Computed values

| compound | symmetry | case | functional | remark | result | lab value |
|---|---|---|---|---|---|---|
| ordered Mg$_{0.5}$Hg$_{0.5}$S$_{0.625}$Se$_{0.375}$ | R3m | - | PET-OMat-S (machine-learned potential) | - | volume 26.4 Å³ per atom | - |
| ordered Ge$_{0.125}$Si$_{0.875}$ | Pmm2 | shear strain of +4.5% between the [100] and [010] directions | DFT-r2SCAN | without LO-TO splitting | top optical phonon 511 cm⁻¹ | - |
| BaH$_2$GeO$_4$ | I$\bar{4}$2d | at the lattice parameters of SrH$_2$GeO$_4$ | DFT-PBEsol | - | mean electron mass 0.43 electron masses | - |
| copper(I) hydride | P6$_3$mc | (10$\bar{1}$0) plane strained biaxially by -2% | DFT-PBEsol | - | calculated smallest direct gap 1.309 eV | - |
| Ge$_2$Si | P3m1 | - | DFT-PBE | - | volume 22.5 Å³ per atom | - |
| TaNiGe | P4/nmm | - | MACE-MPA-0 (machine-learned potential) | - | elastic constant C11 136.1 GPa; elastic constant C12 144.6 GPa; elastic constant C13 124.7 GPa; elastic constant C33 299.0 GPa; elastic constant C44 -33.15 GPa | - |
| hafnium orthosilicate | P2$_1$/c | - | HSE06@PBE | - | calculated smallest direct gap 5.034 eV | - |
| Mn$_2$Co$_4$GaGe | R$\bar{3}$m | - | DFT (LDA) | - | net moment 1.14 μB per atom | - |
| ordered K$_{0.5}$Li$_{0.5}$S | P3m1 | - | DFT-PBE | - | mean electron mass 0.63 electron masses | - |
| Se | P3121 | -2.4% biaxial strain in the (0001) plane | PW91 | - | calculated smallest direct gap 0.253 eV | unstrained Se (P3221): smallest direct gap 1.95 eV (at an unstated temperature) |
| ordered In$_{0.8}$Ga$_{0.2}$P$_{0.2}$As$_{0.8}$ | R3m | -2.4% uniaxial deformation along [0001] | DFT-PBEsol | - | volume 26.2 Å³ per atom | - |
| Ti3AuC | Pm-3m | - | MACE-MPA-0 (machine-learned potential) | - | shear modulus (Hill average) 73.23 GPa; Young's modulus (Hill average) 193.0 GPa; elastic constant C11 296.7 GPa; elastic constant C12 116.5 GPa; elastic constant C44 63.74 GPa; Poisson's ratio (Hill average) 0.318 | - |
| Fe$_7$Co$_3$Pd$_3$Ni | P4mm | (001) plane strained biaxially by +2.4% | DFT-PBE | - | net moment 1.92 μB per atom | - |
| ordered In$_{0.75}$Al$_{0.25}$P | Cm | - | r2SCAN+D3(BJ) | - | volume 24.0 Å³ per atom | - |
| Sr$_3$P$_4$ | Fdd2 | - | DFT-r2SCAN | - | mean electron mass 0.75 electron masses | - |
| omeiite (OsAs$_2$) | - | - | DFT-PBEsol | - | volume 16.8 Å³ per atom | volume 16.82 Å³/atom (diffraction) |
| Cr$_2$CN | R$\bar{3}$m | non-spin-polarized | DFT-PBE | doubtful | energy relative to the ferromagnetic start 134.4 meV per Cr atom | - |
| wurtzite magnesia | - | (11$\bar{2}$0) plane strained biaxially by +1.5% | vdW-DF | - | volume 12.8 Å³ per atom | unstrained MgO (Fm-3m): volume 9.34 Å³/atom (300 K, diffraction) |
| ordered CdSnS$_{0.5}$Te$_{1.5}$ | Pmmm | - | DFT-PBE | - | density of states within about 0.2 eV of the Fermi level 0.212 states/eV per atom | - |
| PtCuSn$_2$ | P$\bar{3}$m1 | (0001) plane strained biaxially by +1% | DFT (LDA) | - | strain normal to the (0001) plane -0.816 % | - |
| ordered MgS$_{0.25}$Te$_{0.75}$ | P$\bar{4}$m2 | (001) plane strained biaxially by +1.5% | DFT-PBEsol | - | volume 30.3 Å³ per atom | - |
| Li2Sr | Fd-3m | - | DFT (LDA) | - | calculated band gap 0.00 eV | - |
| nickel(II) oxide | P4$_2$/mmc | -2% uniaxial deformation along [100] | DFT-PBEsol | without LO-TO splitting | top optical phonon 671 cm⁻¹ | unstrained NiO (R-3m): highest zone-centre phonon 398.6 cm⁻¹ (295 K, infrared reflectivity) |
| bcc magnesium metal | - | - | DFT (LDA) | - | density of states within about 0.2 eV of the Fermi level 0.415 states/eV per atom; energy relative to the R-3m structure 25.95 meV/atom; shear modulus (Hill average) 12.72 GPa; Young's modulus (Hill average) 34.61 GPa; Poisson's ratio (Hill average) 0.361 | Mg (P63/mmc): Young's modulus 45 GPa (soft), Poisson's ratio 0.29 (>99% pure); Mg (hcp, P63/mmc): shear modulus 17 GPa |